[DFT-r2SCAN] WOS (P-6m2, #187): calculated band gap = 0.0 eV
[r2SCAN+rVV10] YInN2 (R-3m, #166): calculated band gap = 2.2 eV
[DFT (LDA)] Ni2GeSi (P21/m), -2.4% biaxial strain in the (001) plane: density of states within about 0.2 eV of the Fermi level = 0.311 states/eV per atom
[rev-vdW-DF2] SnPtS2Se2 (P-3m1): formation energy = -0.4 eV per atom
[DFT-r2SCAN] AlB2-type VB2 (P6/mmm): lowest optical phonon at the zone centre (negative if imaginary) = 476.6 cm⁻¹
[DFT-r2SCAN] Cs3YBr6 (Fm-3m, #225), under 3 GPa pressure: lattice constant a = 11.73 Å, density = 3.984 g/cm³, mean distance to the nearest neighbour = 3.041 Å, shortest distance from Cs to its first shell of neighbours = 3.156 Å, longest distance from Cs to its first shell of neighbours = 4.152 Å, change in volume = -13.72 %
[DFT-PBE] Pb2BiTaO6 (P4/mmm), at 3 GPa: volume = 15 Å³ per atom
[SevenNet-0 (machine-learned potential)] CoPtAsI (P3m1, #156): formation energy = 0.0 eV per atom
[DFT-HSE06] AsSbSe2Te, sheet (remark: doubtful): electron affinity = 4.7 eV
[rev-vdW-DF2] Mg2PbGeO4 (Cm, #8) (remark: doubtful): hole mass (harmonic mean over directions) = 1.528 m_e
[GW (G₀W₀@PBE)] ordered Cd0.5Zn0.5Se (P-4m2, #115): calculated smallest direct gap = 1.369 eV; vs measured: Cd0.5Zn0.5Se (alloy, F-43m): band gap 2.1 eV (experimental value quoted from Adachi's 2009 compilation)
[PET-OMat-S (machine-learned potential)] Si5P6O25 (R-3, #148), biaxial ε_∥ = +1.2%, (0001) plane: energy relative to the unstrained cell = 1.397 meV/atom, mean in-plane stress, positive in tension = 1.498 GPa
[DFT-PBEsol] InGaAlN3 (P3m1, #156), biaxial ε_∥ = +0.75%, (0001) plane: volume = 13 Å³ per atom
[DFT-r2SCAN] Pd2Si (P63/mmc, #194): density = 9.435 g/cm³, mean distance to the nearest neighbour = 2.534 Å, lattice constant a = 4.169 Å, lattice constant c = 5.633 Å, mean distance from the Pd site to its first shell of neighbours = 2.747 Å; vs measured: Pd2Si (hexagonal, large cell, P-62m): density 9.46 g/cm³
[rev-vdW-DF2] SnMgO2 (P4/nmm, #129): volume = 17 Å³ per atom
[DFT (LDA)] zinc blende GaN (F-43m, #216), biaxial ε_∥ = +0.75%, (001) plane (remark: doubtful: it includes the strain energy of another functional's geometry): energy relative to the unstrained cell = 6.587 meV/atom
[DFT-r2SCAN] alpha-V2O5 (Pmmn), +1.5% biaxial strain in the (100) plane: calculated band gap = 2.1 eV; vs measured: unstrained V2O5 (orthorhombic, Pmmn): optical gap 2.2 eV (single crystal, optical absorption edge)
[PW91] CdSn3O4 (Cm): electron effective mass = 0.44 electron masses
[DFT (LDA)] Al4AsPSb2 (P1, #1) (remark: doubtful: it includes the strain energy of another functional's geometry): energy relative to the Pm order with 46% unlike pairs = 5.014 meV/atom
[DFT-PBE] α-AlF3 (R-3c, #167) (remark: doubtful): hole mass (harmonic mean over directions) = 3.256 m_e
[MACE-MPA-0 (machine-learned potential)] MnFePdNi5 (Immm, #71), biaxial ε_∥ = +2.4%, (010) plane: energy relative to the unstrained cell = 15.37 meV/atom, mean in-plane stress, positive in tension = 8.245 GPa
[LDA+U] ZnTe: calculated smallest direct gap = 1.585 eV; vs measured: band gap 2.26 eV
[DFT-PBEsol] LaCu2 (P6/mmm) (remark: without LO-TO splitting): highest zone-center phonon = 193 cm⁻¹
[revPBE+D3(BJ)] 2H-Ag, biaxial ε_∥ = -3%, (0001) plane: volume = 16 Å³ per atom; vs measured: unstrained Ag (P63/mmc): volume 17.81 Å³/atom (diffraction)